First-principles data

With GGA-PBEsol, we obtain for orthorhombic InBaO₂I (space group Cmcm, no. 63) (remark: doubtful) a hole eff. mass (directional harmonic avg.) of 1.242 m₀.
Calculations on hexagonal NaO (space group P6̄2m, no. 189) with PET-OMat-S (machine-learned potential) yield a cell volume per atom of 12.8 Å³ per atom. As measured, it has a volume of 12.40 Å³/atom (diffraction).
With PBE+D3(BJ), we obtain for tetragonal AlInSb₂ (space group P4̄m2, no. 115) (under uniaxial strain of +1% in the [100] direction) a frequency of the lowest Γ-point optical mode (negative values denote imaginary frequencies) of 47.91 cm⁻¹.
With GGA-PBE, we obtain for orthorhombic NbTaSe₅ (space group Cmcm, no. 63) (at p = 3 GPa) a cell volume per atom of 37.2 Å³ per atom.